Pt₂Si (P31m), Ge-on-Si substitution (9-fold site), 1 in 9 | DFT (PBEsol) | lattice parameter a 6.531 Å | c-axis lattice parameter 3.527 Å | average distance from the impurity site to the 9 nearest atoms 2.557 Å | ΔV/V (per-atom volumes) 0.786 %
cotunnite-type BaH₂, La-on-Ba substitution, 1 in 8 | r2SCAN meta-GGA | lattice parameter a 6.673 Å | lattice parameter b 4.093 Å | c-axis lattice parameter 7.773 Å | average distance from the impurity site to the 9 nearest atoms 2.520 Å | ΔV/V (per-atom volumes) -4.000 %
GeC7 (P-43m), B substituting for Ge, 1 in 8 | r2SCAN meta-GGA | lattice parameter a 3.822 Å | average distance from the impurity site to the 4 nearest atoms 1.607 Å | ΔV/V (per-atom volumes) -2.386 %
1T-TiS₂, under +1.5% of biaxial strain in the (0001) plane | PBE+D3(BJ) | lattice parameter a 3.412 Å | c-axis lattice parameter 5.484 Å; vs measured: unstrained TiS2 (hexagonal layered, P-3m1): a = 3.408, c = 5.699 Å (powder)
Ca₃S₂Se (P6̄m2) | r2SCAN meta-GGA | lattice parameter a 4.035 Å | c-axis lattice parameter 10.38 Å | D_calc 2.988 g/cc | mean nearest-neighbour distance 2.876 Å | smallest interatomic separation 2.850 Å
Cd₃Hg₃SSe₅ (P3m1) | r2SCAN meta-GGA | lattice parameter a 4.331 Å | c-axis lattice parameter 21.21 Å
TaSiC₂ (P3m1), Bi-on-Si substitution, 1 in 9 | DFT (PBEsol) | lattice parameter a 3.225 Å | c-axis lattice parameter 5.592 Å | average distance from the impurity site to the 4 nearest atoms 2.345 Å | ΔV/V (per-atom volumes) 3.297 %
In₂GaAlP₄ (P3m1) | DFT (PBEsol) | lattice parameter a 3.994 Å | c-axis lattice parameter 13.17 Å
TlAlF4 (I4/mcm) | DFT (PBE) | lattice parameter a 5.189 Å | c-axis lattice parameter 12.99 Å; vs measured: a = 5.142, c = 12.807 Å (diffraction)
HfZrSi2O8 (I-4m2), Al substituting for Si (site 2 of 2), 1 in 6 | DFT (PBEsol) | lattice parameter a 6.604 Å | c-axis lattice parameter 6.027 Å | average distance from the impurity site to the 4 nearest atoms 1.733 Å | ΔV/V (per-atom volumes) 1.163 %
Ta₂O₅ (Cmmm) | DFT-LDA | lattice parameter a 3.822 Å | lattice parameter b 12.95 Å | c-axis lattice parameter 3.848 Å
SnSi₃ (P4̄m2), Al-on-Sn substitution, 1 in 8 | r2SCAN meta-GGA | lattice parameter a 4.010 Å | c-axis lattice parameter 5.753 Å | average distance from the impurity site to the 4 nearest atoms 2.443 Å | ΔV/V (per-atom volumes) -1.109 %
Sn₄GeSeTe₄ (Cm), Sb-on-Sn substitution (site 4 of 4), 1 in 12 | DFT (PBEsol) | lattice parameter a 7.489 Å | lattice parameter b 4.277 Å | c-axis lattice parameter 18.23 Å | average distance from the impurity site to the 6 nearest atoms 3.105 Å | ΔV/V (per-atom volumes) -0.410 %
ZrO2 (P42/nmc), H substituting for O, 1 in 16 | DFT (PBEsol) | lattice parameter a 3.586 Å | c-axis lattice parameter 5.138 Å | average distance from the impurity site to the 2 nearest atoms 2.027 Å | ΔV/V (per-atom volumes) -0.744 %
GeSiO4 (Pmmm) | DFT (PBEsol) | lattice parameter a 2.782 Å | lattice parameter b 6.102 Å | c-axis lattice parameter 6.117 Å
B4 ZnO, N-on-O substitution, 1 in 18 | DFT-LDA | lattice parameter a 3.180 Å | c-axis lattice parameter 5.170 Å | average distance from the impurity site to the 4 nearest atoms 1.902 Å | ΔV/V (per-atom volumes) -0.080 %
SnSi₅C₃Ge₃ (Cm) | r2SCAN meta-GGA | lattice parameter a 18.76 Å | lattice parameter b 3.545 Å | c-axis lattice parameter 6.198 Å | cell angle beta (conventional cell) 109.3 °
Cu₂Al₃ (P3̄m1) | DFT (PBE) | lattice parameter a 4.143 Å | c-axis lattice parameter 5.045 Å | D_calc 4.606 g/cc | mean nearest-neighbour distance 2.479 Å | smallest interatomic separation 2.468 Å; vs measured: a = 4.106, c = 5.094 Å (powder)
GeSi₃C₃Sn (Pm) | DFT (PBE) | lattice parameter a 5.343 Å | lattice parameter b 3.229 Å | c-axis lattice parameter 13.52 Å | D_calc 4.437 g/cc | mean nearest-neighbour distance 1.992 Å | cell angle beta (conventional cell) 90.11 °
rhombohedral Al₄C₃ | DFT (PBEsol) | lattice parameter a 3.339 Å | c-axis lattice parameter 24.99 Å; vs measured: a = 3.338, c = 25.117 Å (D7_1)
NaAuF₄ (I4/mcm) | r2SCAN meta-GGA | lattice parameter a 5.585 Å | c-axis lattice parameter 10.43 Å; vs measured: a = 5.64, c = 10.49 Å (powder diffraction)
Ir₃Pt (Pmmn) | DFT (PBEsol) | lattice parameter a 2.725 Å | lattice parameter b 3.846 Å | c-axis lattice parameter 10.89 Å | D_calc 22.45 g/cc | mean nearest-neighbour distance 2.687 Å | smallest interatomic separation 2.666 Å
C49-TiSi₂, Ge-on-Si substitution (12-fold site), 12.5% Ge | DFT (PBEsol) | lattice parameter a 3.530 Å | lattice parameter b 13.47 Å | c-axis lattice parameter 3.569 Å | average distance from the impurity site to the 12 nearest atoms 2.776 Å | ΔV/V (per-atom volumes) 1.559 %
Hf₅C₃N₂ (C2/m), S-on-C substitution (site 1 of 2), 1 in 9 | r2SCAN meta-GGA | lattice parameter a 5.687 Å | lattice parameter b 3.284 Å | c-axis lattice parameter 13.49 Å | average distance from the impurity site to the 6 nearest atoms 2.509 Å | ΔV/V (per-atom volumes) 2.499 %
HgInGaTe₄ (I4̄), Si-on-In substitution, 1 in 5 | r2SCAN meta-GGA | lattice parameter a 6.337 Å | c-axis lattice parameter 12.03 Å | average distance from the impurity site to the 4 nearest atoms 2.579 Å | ΔV/V (per-atom volumes) -1.008 %
SnGe (Fmmm), under +3% of biaxial strain in the (001) plane | DFT (PBE) | lattice parameter a 5.647 Å | lattice parameter b 6.284 Å | c-axis lattice parameter 11.11 Å
RuB2 (Pmmn), Ag substituting for Ru, 1 in 16 | DFT (PBEsol) | lattice parameter a 2.853 Å | lattice parameter b 4.642 Å | c-axis lattice parameter 4.039 Å | average distance from the impurity site to the 8 nearest atoms 2.268 Å | ΔV/V (per-atom volumes) 0.860 %
NiIn₂ (I4/mcm), Au-on-Ni substitution, 1 in 8 | DFT (PBEsol) | lattice parameter a 6.454 Å | c-axis lattice parameter 5.318 Å | average distance from the impurity site to the 10 nearest atoms 2.809 Å | ΔV/V (per-atom volumes) 2.164 %
GaAl₃O₆ (R3), Pb-on-Al substitution (site 2 of 3), 1 in 12 | DFT (PBEsol) | lattice parameter a 4.918 Å | c-axis lattice parameter 13.20 Å | average distance from the impurity site to the 6 nearest atoms 2.262 Å | ΔV/V (per-atom volumes) 4.191 %
InGa₃Se₄ (P3m1), Pb-on-In substitution, 1 in 4 | PBE+D3(BJ) | lattice parameter a 3.854 Å | c-axis lattice parameter 16.21 Å | average distance from the impurity site to the 4 nearest atoms 2.776 Å | ΔV/V (per-atom volumes) 1.201 %
ZrCl₃ (P6₃/mcm), Ti-on-Zr substitution, 25% Ti | PBE+D3(BJ) | lattice parameter a 6.305 Å | c-axis lattice parameter 5.948 Å | average distance from the impurity site to the 6 nearest atoms 2.462 Å | ΔV/V (per-atom volumes) -1.804 %
GaAlS3 (C2/m) | DFT (PBEsol) | lattice parameter a 15.48 Å | lattice parameter b 3.629 Å | c-axis lattice parameter 6.985 Å | D_calc 3.347 g/cc | mean nearest-neighbour distance 2.289 Å | cell angle beta (conventional cell) 102.7 °